How well do first-principles methods describe C22H20N2O3 (P1)?

Volume
- lab: 9.76 Å³/atom (150 K, diffraction)
- calculated, r2SCAN+rVV10: 9.33 Å³/atom